Calculated properties

Formula & Symmetry & System & Method & Result & experiment \\
\hline
Bi2Te3 & R-3m & sheet, 1 layer & PBE+D3(BJ) & calculated bandgap 1.06 eV & Bi2Te3 (rhombohedral tetradymite, R-3m): band gap 0.14 eV (film, 10 layers, 300 K, ARPES) \\
cubic Ag2O & Pn-3m & (111) surface, 5.4 Å film & DFT (PBEsol) & E_vac − E_CBM 4.68 eV & - \\
AgAuCu2Al8 & C222 & - & r2SCAN meta-GGA & V/N 15.9 Å^3/atom & - \\
Sb4SSe2Te3 & Cm, monoclinic & 2D form, 2-layer-thick film & PET-MAD-S 1.6+D3(BJ) (machine-learned potential) & cleaving energy 0.33 J/m^2 & - \\
PdFe3 & Fm-3m, cubic & (110) face, film thickness 6.2 Å & SevenNet-l3i5 (machine-learned potential) & surface energy 2.47 J/m^2 & - \\
In3AlSb3P & Pmm2 & - & DFT (PBE) & V/N 31.9 Å^3/atom & - \\
Li3NbS4 & P-43m, cubic & As(S), As doping level: 25% & DFT (PBEsol) & net spin magnetization integrated over the cell 1 Bohr magnetons; maximum local spin moment 0.288 Bohr magnetons & - \\
GeSn3Si2N8 & Pm & - & MACE-MPA-0 (machine-learned potential) & V/N 14.1 Å^3/atom & - \\